compound  symmetry  system  theory  volume [Å³/atom]  expt.
β-Si₃N₄  -  started as P63/m  PBE  11  volume = 10.39 Å³/atom (150 K, diffraction)
Rb₂KCs₃Cl₃Br₃  #35  +3.6% biaxial strain in the (010) plane  PBE  38  -
Ta₃Hf₄  #44  at 12 GPa  LDA  18  -
Mg₂GeSiO₆  #146  -1% biaxial strain in the (0001) plane  rigid-ion Morse (force field)  9  -
Bi₂Te₃  #166  -  CHGNet 0.3.0+D3(BJ) (machine-learned potential)  34  volume = 33.87 Å³/atom (diffraction)
TiSi2O6  C222  -2.4% uniaxial strain along [010]  rigid-ion Morse (force field)  15  -
MnPS₃  #12  -3% uniaxial strain along [100]  rev-vdW-DF2  20  -
TiZrSrBaO₆  #216  +1% biaxial strain in the (001) plane  rigid-ion Morse (force field)  14  -
Fe₆LuGe₃Si₃  #187  spins alternating (0001) planes  PBEsol  13  -
ZnCdSSe  #25  +1.2% uniaxial strain along [010]  Stillinger-Weber (force field)  24  -
Ge₂Si  #119  -1% biaxial strain in the (110) plane  GFN1-xTB (tight binding)  23  -
CdZn4S5  R3m  -1.2% biaxial strain in the (0001) plane  PBEsol  20  -
TaYLi  #194  -  r2SCAN  21  -
Lu2ScGa9  P-3m1  -  PET-OMAD-S (machine-learned potential)  17  -
NiCo₂V₃Si₃  #156  -0.8% uniaxial strain along [1-100]  PBE  14  -
Al₃InZn₂O₈  #166  at 4 GPa  PBEsol  10  -